Calculated properties

| compound | symmetry | case | functional | remark | result | observed |
|---|---|---|---|---|---|---|
| titanium tritelluride (TiTe3) | P21/m, #11 | - | WC | - | computed bandgap energy 0.00 eV | - |
| Mg2SnSiN4 | I-42m, #121 | under uniaxial strain of +1% in the [001] direction | DFT (PBEsol) | - | photon energy at which the absorption coefficient reaches 10 μm⁻¹ 3.345 eV; reflectance R at λ = 589 nm 19.76 %; n(589 nm) 2.594; 589 nm extinction coefficient 0.118; n(193 nm) 2.463; 193 nm extinction coefficient 1.186 | - |
| AuNiIn2 | P3m1, #156 | - | DFT (PBEsol) | - | formation energy per atom 0.09 eV per atom | - |
| CrRu2ZnN | P4/mmm, #123 | - | SevenNet-0 (machine-learned potential) | - | formation energy per atom -0.12 eV per atom | - |
| Ga2SiO5 | Pnma, #62 | P = 9 GPa | HSE06+BSE | - | RI at 589 nm (incl. excitons) 1.802 | - |
| PdF2 | P42/mnm | on the lattice of NiF2 | DFT (PBEsol) | without LO-TO splitting | maximum zone-center phonon frequency (no LO-TO splitting) 668 cm-1 | - |
| Sn4Pb | P-3m1 | on the lattice of In4Pb | r²SCAN-L | - | average DOS within approximately ±0.2 eV of the Fermi level 0.538 states/eV per atom | - |
| Nb2Co4Si3 | P-3m1 | - | BEEF-vdW | - | average DOS within approximately ±0.2 eV of the Fermi level 0.854 states/eV per atom | - |
| C6Cl2N2S4 | P21/c, #14 | - | r²SCAN+D3(BJ) | - | unit-cell edge length a 3.823 Å; lattice parameter b 7.921 Å; lattice parameter c 15.47 Å; ρ 2.132 g/cc; ⟨d_NN⟩ 1.490 Å; conventional-cell β 95.95 ° | a = 3.85, b = 7.958, c = 15.528 Å (293 K, X-ray diffraction, on the paper's own axes) |
| Rh5Pt | Cmmm, #65 | - | DFT (r2SCAN) | - | V/N 14.0 Å^3/atom | - |
| carbon dioxide (CO2) | P42/mnm, #136 | P = 1 GPa | HSE06+D3 | - | lattice parameter c 4.690 Å; ρ 1.777 g/cc; ⟨d_NN⟩ 1.161 Å; shortest O–neighbor distance in the first coordination shell 1.161 Å; maximum first-shell bond length around oxygen 1.161 Å | CO2 (dry ice, Pa-3) at ambient pressure: density = 1.563 g/cm³ |
| GeSiC2 | R3m, #160 | P = 1.5 GPa | rev-vdW-DF2 | - | average DOS within approximately ±0.2 eV of the Fermi level 0.172 states/eV per atom | - |
| ZrCd2 | I41/amd | -1.5% biaxial strain in the (001) plane | DFT (r2SCAN) | - | V/N 21.1 Å^3/atom | - |
| TiSSe | I212121, #24 | +2% [010] uniaxial strain, lateral dimensions fixed | GW (G₀W₀@PBE) | - | computed bandgap energy 2.25 eV | - |
| gadolinium trihydride (GdH3) | P63/mmc, #194 | - | hybrid DFT (HSE06) | - | average DOS within approximately ±0.2 eV of the Fermi level 0.016 states/eV per atom; largest on-site spin moment 6.864 μ_B | - |
| CuMn2GeO6 | R3, #146 | - | PET-OMat-S (machine-learned potential) | - | V/N 10.5 Å^3/atom | - |